Simulation summary

Crystal; Symmetry; Case; Functional; Remark; Result; experimental value
Al3GaN2P2; Cmm2; -; PET-OMat-S (machine-learned potential); -; "Voigt–Reuss–Hill shear modulus 65.82 GPa; Hill-averaged Young's modulus 165.4 GPa; highest phonon frequency at q = 0 for the cell used in the calculation 531.4 cm-1; isotropic Poisson ratio (VRH) 0.257; empirical Vickers hardness estimate 9.939 GPa; polycrystalline longitudinal elastic wave velocity v_l 7.845 km s⁻¹"; -
CsBaSrO6I; R3; -; SevenNet-0 (machine-learned potential); -; θ_D^el 250.8 K; -
ordered CuGa0.5Al0.5Te2; I-42m; -; r²SCAN; without LO-TO splitting; ω_max(Γ) 321 cm-1; -
TaNb3Ni2; Amm2; -0.8% biaxial strain in the (100) plane; r²SCAN; -; min. optical phonon freq. at Γ (imag. as negative) 116.6 cm-1; -
ordered Cs0.75K0.25H; Cmmm; -; GGA-PBEsol; -; enthalpy of formation -0.2 eV atom⁻¹; -
CaLiSb; I4/mmm; -; WC; -; mean atomic volume 26 A^3/atom; -
ordered Ag2Te0.5Se0.5; P21; -; PET-OMAD-S+D3(BJ) (machine-learned potential); doubtful: it relaxed to a cell whose proportions differ from the given one's by over 8%; "Voigt–Reuss–Hill shear modulus 18.44 GPa; Hill-averaged Young's modulus 51.29 GPa; highest phonon frequency at q = 0 for the cell used in the calculation 206.4 cm-1; excess enthalpy over a mechanical mixture of P212121 Ag2Te and P212121 Ag2Se -0.454 meV atom⁻¹; isotropic Poisson ratio (VRH) 0.391; polycrystalline longitudinal elastic wave velocity v_l 3.346 km s⁻¹"; -
Ga2InAsSb2; Imm2; -; r2SCAN-L; -; mean atomic volume 29 A^3/atom; -
CaMg2CdO4; Cmmm; -; r²SCAN; -; ε_s 36; -
ScPdNi4; F-43m; -; SG4; -; bulk elastic modulus 186 GPa; -
ErNbAl4; F-43m; -; r²SCAN; -; mean atomic volume 17 A^3/atom; -
Hf4NiAl; I422; -; MACE-MPA-0 (machine-learned potential); -; min. optical phonon freq. at Γ (imag. as negative) -30.15 cm-1; -
WRh3; P63/mmc; -; r2SCAN+rVV10; -; mean atomic volume 14 A^3/atom; volume 14.00 Å³/atom (diffraction)
MgHgS2; P-4m2; at 4 GPa; r²SCAN; -; computed direct gap E_g,dir 1.675 eV; -
ordered Mg2Ta0.5Nb0.5N3; Cm; -; r²SCAN; -; computed VBM–CBM gap 3.2 eV; -
ordered BiSI0.25Cl0.75; P3m1; -; r2SCAN+D3(BJ); -; enthalpy of formation -0.8 eV atom⁻¹; -
LiO; P-62m; at 6 GPa; LAK; -; mean atomic volume 8 A^3/atom; LiO (P63/mmc) at ambient pressure: volume 8.37 Å³/atom (diffraction)
aluminium nitride; Fm-3m; +1% biaxial strain parallel to (001); LC-ωPBE; -; computed VBM–CBM gap 11.4 eV; unstrained AlN (2H, P63mc): band gap 6.2 eV (300 K)
ordered Cd0.6Zn0.4S0.8Se0.2; R3m; -1.5% [11-20] uniaxial strain, lateral dimensions fixed; Stillinger-Weber (force field); without LO-TO splitting; ω_max(Γ) 451 cm-1; -
H5NCl2; Imm2; -; AFQMC; -; energy of cohesion 3.067 eV atom⁻¹; -
NbMo3S2Se6; P3m1; -; r2SCAN+D3(BJ); -; mean atomic volume 20 A^3/atom; -
MgHf2C; R3m; -; MACE-MPA-0 (machine-learned potential); -; "Voigt–Reuss–Hill shear modulus 40.36 GPa; Hill-averaged Young's modulus 104.1 GPa; c11 182.2 GPa; c12 86.54 GPa; c13 32.63 GPa; c33 114.0 GPa"; -
BaSrCaSiCl2; Imm2; -; DFT-LDA; doubtful: it includes the strain energy of another functional's geometry; excess enthalpy over a mechanical mixture of Immm Ba2SrSiCl2 and Immm SrCa2SiCl2 25.05 meV atom⁻¹; -
TiSi3C4; P3m1; -; DFT-LDA; -; mean atomic volume 11 A^3/atom; -
W4Ru; I4/m; -; MS-PBEl; -; mean density of states in a window of roughly ±0.2 eV centred on E_F 0.824 states/eV per atom; -
bismuth disulfide; P-1; -; rVV10; -; min. optical phonon freq. at Γ (imag. as negative) 41.44 cm-1; -
TaTi2Fe3Co3Si3; Imm2; -; PET-OMat-S (machine-learned potential); -; enthalpy of formation -0.6 eV atom⁻¹; -
ThSi2-type yttrium disilicide; -; +1% biaxial strain parallel to (001); GGA-PBEsol; -; mean atomic volume 19 A^3/atom; unstrained YSi2 (P6/mmm): volume 17.53 Å³/atom (diffraction)
InAsS; P21/m; +1.6% uniaxial strain along [100]; HSE; -; mean atomic volume 23 A^3/atom; -
Li5AgCu4; Cmmm; -2.25% uniaxial strain along [100]; HSE12; -; mean atomic volume 14 A^3/atom; -
EuTi2Ir2; I4/mmm; -; r²SCAN; -; "c13 109.9 GPa; c33 197.9 GPa; c44 32.49 GPa; highest spin moment of any atom 6.846 μ_B; isotropic Poisson ratio (VRH) 0.386; polycrystalline longitudinal elastic wave velocity v_l 4.118 km s⁻¹"; -
3R-MoSSe; R3m; at 4 GPa; rev-vdW-DF2; -; computed VBM–CBM gap 0.6 eV; MoSSe (Janus 1H monolayer, P3m1): optical gap 1.75 eV (monolayer, 77 K, photoluminescence)